Computed values

At the DFT-PBEsol level, PbCd5S6 in P3m1 shows a lattice constant a of 4.150 Å, a lattice constant c of 21.10 Å, a density of 5.073 g/cm³ and a mean distance to the nearest neighbour of 2.549 Å.
At the hybrid DFT (HSE06) level, AlGaP2Te4Se4 in P1 (-0.5% uniaxial strain along [100]) shows a lattice constant a of 6.523 Å, a lattice constant b of 6.570 Å, a lattice constant c of 8.674 Å, a density of 4.427 g/cm³, a mean distance to the nearest neighbour of 2.336 Å and a shortest distance from Se to its first shell of neighbours of 2.214 Å.
According to DFT (r2SCAN), La2Fe2CoPtB4 in C222 (-1.5% uniaxial strain along [001]) has a lattice constant a of 5.263 Å, a lattice constant b of 10.27 Å, a lattice constant c of 5.176 Å, a density of 8.152 g/cm³, a mean distance to the nearest neighbour of 2.189 Å and a shortest distance from B to its first shell of neighbours of 1.930 Å.
At the DFT (r2SCAN) level, the scandium bismuth ruthenium oxide ScBi3Ru2O9 in C2/m shows a lattice constant a of 16.87 Å, a lattice constant b of 5.817 Å, a lattice constant c of 4.028 Å, a density of 8.584 g/cm³, a mean distance to the nearest neighbour of 2.073 Å and a β of the conventional cell of 94.66 °.
At the hybrid DFT (HSE06) level, AgNaIn2Te4 in I-42m shows a lattice constant a of 6.415 Å, a lattice constant c of 14.02 Å, a density of 5.013 g/cm³ and a mean distance to the nearest neighbour of 2.844 Å.
At the DFT (r2SCAN) level, Ba3Sr3Ir3Al2Ga in Cm (-1.6% uniaxial strain along [010]) shows a lattice constant a of 7.559 Å, a lattice constant b of 12.78 Å, a lattice constant c of 9.031 Å, a density of 5.455 g/cm³, a mean distance to the nearest neighbour of 2.883 Å and a shortest distance from Al to its first shell of neighbours of 2.473 Å.
According to hybrid DFT (HSE06), Pb4GeS4Se in R3m has a lattice constant a of 4.152 Å, a lattice constant c of 51.90 Å, a density of 7.127 g/cm³ and a mean distance to the nearest neighbour of 2.848 Å.
At the DFT-PBEsol level, Sr3Fe3Si2NbO14 in P321 (spins parallel) shows a lattice constant a of 8.288 Å, a lattice constant c of 5.116 Å, a density of 4.384 g/cm³ and a mean distance to the nearest neighbour of 1.847 Å. Experiment gives Sr3Fe3Si2NbO14 (P321) a = 8.256, c = 5.131 Å (295 K, X-ray powder diffraction).